SrSnSe2 in P4/mmm / DFT (PBE) / volume: 29.7 Å³/atom
PtNiGeSi in Pmc21 / DFT (PBE) / density of states within about 0.2 eV of the Fermi level: 0.254 states/eV per atom
NiO2, sheet / SCAN / electron affinity: 7.03 eV
anti-CdCl2-type Cs2O in R-3m, -3.6% biaxial strain in the (0001) plane / DFT (PBE) / volume: 36.2 Å³/atom [measured: unstrained Cs2O (R-3m): volume = 33.10 Å³/atom (diffraction)]
Ta3Mo2CrN6 in C2/m / DFT (PBE) / lattice constant a: 14.84 Å / lattice constant b: 2.901 Å / lattice constant c: 5.697 Å / density: 11.79 g/cm³ / mean distance to the nearest neighbour: 2.161 Å / β of the conventional cell: 90.02 °
Rh in Fm-3m / DFT (PBE) / density of states within about 0.2 eV of the Fermi level: 1.363 states/eV per atom / mean Fermi velocity: 5.887 10⁵ m/s / shear modulus (Hill average): 154.0 GPa / Young's modulus (Hill average): 385.3 GPa / elastic constant C11: 412.9 GPa / elastic constant C12: 181.2 GPa [measured: shear modulus = 153 GPa, Young's modulus = 378.54 GPa, C11 = 413 GPa (single crystal), C12 = 193.5 GPa (single crystal, 300 K)]
EuScAl8 in C2/m, -0.75% uniaxial strain along [010] / DFT-LDA / volume: 18.9 Å³/atom
HfWTi3C5 in R3m / DFT (PBE) / volume: 10.7 Å³/atom
HfPtSi in Pnma / DFT (PBEsol) / lattice constant a: 6.525 Å / lattice constant b: 3.865 Å / lattice constant c: 7.494 Å / density: 14.12 g/cm³ / mean distance to the nearest neighbour: 2.547 Å / shortest distance from Hf to its first shell of neighbours: 2.719 Å [measured: a = 6.55, b = 3.881, c = 7.505 Å (quoted from experiment, on the paper's own axes)]
RhCo in P-6m2, -1.2% biaxial strain in the (10-10) plane / SevenNet-l3i5 (machine-learned potential) / lowest optical phonon at the zone centre (negative if imaginary): 146.4 cm⁻¹
Sc2GaAl2Sb5 in Imm2 / r2SCAN meta-GGA (remark: doubtful: it includes the strain energy of another functional's geometry) / formation energy: -0.39 eV/atom
CuSbPCl in P3m1 / MACE-MPA-0+D3(BJ) (machine-learned potential) (remark: without LO-TO splitting) / highest zone-center phonon: 241 cm-1
Rb4ZrSe4 in P-43m, -2% biaxial strain in the (110) plane / DFT (PBEsol) (remark: doubtful) / hole mass (harmonic mean over directions): 4.591 m_e
Cs4TlF5 in C2/m / DFT (PBE) / density: 5.029 g/cm³ / mean distance to the nearest neighbour: 2.953 Å / lattice constant a: 14.14 Å / lattice constant b: 4.262 Å / lattice constant c: 10.46 Å / β of the conventional cell: 119.5 °
Al in Fm-3m, +2% biaxial strain in the (001) plane / DFT (PBEsol) (remark: doubtful) / energy relative to the unstrained cell: 7.551 meV/atom
Li2PtPdZn4 in R-3m, -3% uniaxial strain along [11-20] / DFT-LDA / density of states within about 0.2 eV of the Fermi level: 0.298 states/eV per atom / energy relative to the unstrained cell: 1.338 meV/atom / uniaxial stress, positive in tension: -0.527 GPa